DFT results

According to r²SCAN, Ru2CoPt4Cu (space group P4/mmm) ((001) biaxial strain, ε∥ = -1.5%, ε⊥ = 0) has a theoretical electronic band gap of 0.00 eV.
According to r²SCAN, SrYAuSe3 (space group Cmcm) has a ΔHf of -1.70 eV per atom.
According to HSE06+D3(BJ), Hf2V2SSe7 (space group P3m1) has a maximum local spin moment of 1.459 Bohr magnetons.
According to r²SCAN, Ir4In3Sn3 (space group P2/m) has a ΔHf of -0.23 eV per atom.
According to rMS-RPBEl, Ge5SnSe4Te2 (space group Pmm2) has an electronic density of states near the Fermi level (within about 0.4 eV) of 0.316 states/eV per atom.
At the WC+SOC level, CsCu2P (space group I41/amd) shows a theoretical electronic band gap of 0.95 eV.
According to GGA-PBEsol, Sc6TeSe4 (space group C2/m) has a lowest optical-branch frequency at the BZ center (negative for an imaginary mode) of 51.12 cm-1.
According to MS0, YCu2Sb (space group P63/mmc) has a V/N of 18.3 A^3/atom.
According to GFN1-xTB (tight binding), A15 tungsten has a V/N of 17.7 A^3/atom. When W (Pm-3n) is measured, the volume is 16.42 Å³/atom (diffraction).
At the GGA-PBEsol level, Hg6STe5 (space group P3m1) shows a V/N of 33.1 A^3/atom.
According to r²SCAN+D3(BJ), C8H7BrO2 (space group P-1) (at 4 GPa) has a maximum first-shell bond length around carbon of 1.458 angstrom and a relative volume variation of -16.51 %.
At the GW (G0W0@r²SCAN) level, C5H8Te3 (space group C2/c) (at 2 GPa) shows a theoretical electronic band gap of 1.74 eV.
According to GGA-PBEsol, LuNi6Se8 (space group Fm-3m) (in the LuCu6Se8 lattice) has a theoretical electronic band gap of 0.00 eV.
According to rev-vdW-DF2, H4MnO2F2 (space group C2/m) has a magnetization M of 0.56 Bohr magnetons per atom.
At the r²SCAN-L level, HfMoSn2S8 (space group C2/m) shows a theoretical electronic band gap of 0.00 eV.
According to r²SCAN, ZnWN2 (space group P63/mmc) has a ΔHf of -0.41 eV per atom.
According to GGA-PBEsol, V3RuNi3Si5 (space group R3m) has an electronic density of states near the Fermi level (within about 0.4 eV) of 0.656 states/eV per atom, a spin polarization near the Fermi level of -0.24 % and a maximum local spin moment of 0.191 Bohr magnetons.
According to r²SCAN, LaAlF6 (space group Fm-3m) (+2% axial strain along [110] at fixed cross-section) (remark: doubtful) has a hole effective mass (harmonic mean over directions) of 5.764 m_e.
At the GGA-PBEsol level, PdPt2Si4 (space group R-3m) (-2.4% biaxial strain in the (0001) plane) shows a V/N of 15.3 A^3/atom.
At the SevenNet-0 (machine-learned potential) level, La6CuAuAl6Si4 (space group P-62m) (ε_biax = +4.5% in the (0001) plane) shows a V/N of 23.3 A^3/atom.
According to GGA-PBEsol, BaAl2Ti2O8 (space group P-3) has a V/N of 16.2 A^3/atom.
At the SevenNet-l3i5 (machine-learned potential) level, IrPtNi3Al5 (space group P4mm) shows a ΔHf of -0.79 eV per atom.
At the r²SCAN level, PtAg3 (space group Pm-3m) (shear strain of +1.2% between the [001] and [110] directions) shows an average nearest-neighbor distance ⟨dNN⟩ of 2.855 angstrom, a shortest Pt–neighbor distance in the first coordination shell of 2.855 angstrom and a maximum first-shell bond length around platinum of 2.880 angstrom.
According to r²SCAN, Ag2Sb2MnTe6 (space group C2/m) has an electronic density of states near the Fermi level (within about 0.4 eV) of 0.408 states/eV per atom, a spin polarization near the Fermi level of 36.43 %, a Voigt–Reuss–Hill shear modulus of 17.51 GPa, a polycrystalline Young's modulus (Hill) of 45.93 GPa, a maximum local spin moment of 4.256 Bohr magnetons and a ν_VRH of 0.312.